Computed values

InAl2Cu4BS8 (C2), +1% biaxial strain in the (001) plane, other dimensions held by SCAN -> mean electron mass 0.23 m_e
CsGeTaS5 (P-1) by DFT (PBEsol) -> hole mass (harmonic mean over directions) 0.783 m_e
Nb2Mn (I4/mmm) by DFT (PBEsol) -> bulk modulus 217 GPa
In3B3P2Sb3As (P1) by r2SCAN meta-GGA -> energy of formation 0.22 eV/atom
hexagonal diamond Si (P63/mmc), +0.75% shear strain between [11-20] and [0001] by HSE06 hybrid DFT -> theoretical smallest direct gap 1.680 eV, hole mass (harmonic mean over directions) 0.260 m_e, energy relative to the unstrained cell 0.191 meV/atom, shear stress 0.405 GPa; vs experiment: unstrained Si (Fd-3m): smallest direct gap = 3.4 eV (298 K, at Γ), hole mass = 0.49 m_e (300 K)
HfCa6S8 (Fm-3m), +3% uniaxial strain along [111], other dimensions held by HSE06 hybrid DFT -> theoretical band gap 3.30 eV
NiCl3 (nickel trichloride) (R-3) by rev-vdW-DF2 -> shear modulus (Hill average) 8.41 GPa, Young's modulus (Hill average) 22.54 GPa, elastic constant C11 60.21 GPa, elastic constant C12 27.35 GPa, elastic constant C13 8.40 GPa, elastic constant C33 27.42 GPa
RuMg2H6 (Fm-3m), at 6 GPa by r2SCAN-L (remark: doubtful) -> hole mass (harmonic mean over directions) 7.747 m_e
CuBiBaS3 (Cmcm) by MACE-MPA-0 (machine-learned potential) (remark: without LO-TO splitting) -> top optical phonon 291 cm-1
Pt3Co (I4/mmm) by DFT (PBEsol) -> volume 14.0 Å³/atom; vs experiment: Pt3Co (Pm-3m): volume = 14.06 Å³/atom (diffraction)
Nb2Mg4O9 (P321), P321 order with 50% unlike pairs by r2SCAN meta-GGA -> volume 11.1 Å³/atom; vs experiment: Nb2Mg4O9 (P-3c1): volume = 10.79 Å³/atom (diffraction)
Au4TaMg3 (P4/mmm) by MACE-MPA-0 (machine-learned potential) -> bulk modulus 98 GPa
Ti2WS6 (P-6m2), on the lattice of WMo2S6 by r2SCAN+D3(BJ) -> mean distance to the nearest neighbour 2.394 Å, mean distance from the Ti site to its 6 nearest neighbours 2.389 Å
AlB2-type tantalum diboride (P6/mmm), +3.6% uniaxial strain along [11-20] by PET-MAD-S 1.6 (machine-learned potential) -> energy relative to the unstrained cell 14.75 meV/atom, uniaxial stress, positive in tension 14.12 GPa
Sr3As2 (R-3c) by r2SCAN meta-GGA (remark: doubtful) -> hole mass (harmonic mean over directions) 1.384 m_e
Zr2Pt2Se5Te3 (Pm), +0.8% uniaxial strain along [100] by r2SCAN+rVV10 -> density of states within about 0.4 eV of the Fermi level 0.225 states/eV per atom, energy relative to the unstrained cell 0.391 meV/atom, uniaxial stress, positive in tension 0.639 GPa
LiKSeO4 (Imm2), Imm2 order by DFT (PBEsol) (remark: doubtful: a missing or small moment may come from starting with too little spin, or none) -> density of states within about 0.4 eV of the Fermi level 0.296 states/eV per atom, energy relative to the F-43m order 220.7 meV/atom
InCr2C (P63/mmc) by DFT (PBEsol) -> energy of formation -0.02 eV/atom
Ga4SeS3 (C2/m), C2/m order with 44% unlike pairs by rev-vdW-DF2 -> energy of formation -0.69 eV/atom
HgPb5S6 (C2/m), -1.6% biaxial strain in the (001) plane by HSE06 hybrid DFT -> mean electron mass 0.22 m_e
CuCoRu2Al4 (Amm2) by r2SCAN meta-GGA -> density 7.042 g/cm³, mean distance to the nearest neighbour 2.514 Å, lattice constant a 3.006 Å, lattice constant b 5.831 Å, lattice constant c 11.64 Å, mean distance from the Al site to its 14 nearest neighbours 2.720 Å
Al2Ti4CN (P-31m), at 20 GPa by SCAN+rVV10 -> density of states within about 0.4 eV of the Fermi level 0.379 states/eV per atom
SnGe5SeTe5 (Pm) by DFT (PBEsol) -> volume 26.3 Å³/atom
Cu4CoTa (F-43m) by DFT (PBEsol) -> Poisson's ratio (Hill average) 0.329, longitudinal speed of sound in a polycrystal 5.280 km/s, transverse speed of sound in a polycrystal 2.668 km/s, elastic Debye temperature 388.4 K
Bi2S2Se (Immm) by DFT-LDA (remark: doubtful) -> mean electron mass 0.13 m_e
CoV (Pm-3m), +3% uniaxial strain along [111] by HSE03 -> net moment 1.01 μB/atom
AlGa6PSb6 (Imm2), -1% biaxial strain in the (001) plane by HSE06 hybrid DFT -> lattice constant a 4.232 Å, lattice constant b 29.64 Å, lattice constant c 6.081 Å, density 5.254 g/cm³, mean distance to the nearest neighbour 2.566 Å, shortest distance from P to its first shell of neighbours 2.394 Å
PdNi3PtZr (Cm), Cm order with 42% unlike pairs by BEEF-vdW (remark: doubtful: it includes the strain energy of another functional's geometry) -> energy of formation -0.45 eV/atom
V2MoTiN4 (P-6m2), on the lattice of V2MoCrN4 by HSE06 hybrid DFT -> density of states within about 0.2 eV of the Fermi level 0.349 states/eV per atom, shear modulus (Hill average) 250.5 GPa, Young's modulus (Hill average) 630.9 GPa, elastic constant C11 686.2 GPa, elastic constant C12 309.1 GPa, elastic constant C13 250.4 GPa
Zn3Hg3Se4Te2 (P3m1) by DFT (PBEsol) -> volume 27.5 Å³/atom
K2CdSnBr6 (R3) by GW (G₀W₀@r2SCAN) -> theoretical band gap 3.25 eV
SnPb2SiSb4 (I-4) by SCAN (remark: doubtful: it includes the strain energy of another functional's geometry) -> energy of formation 0.19 eV/atom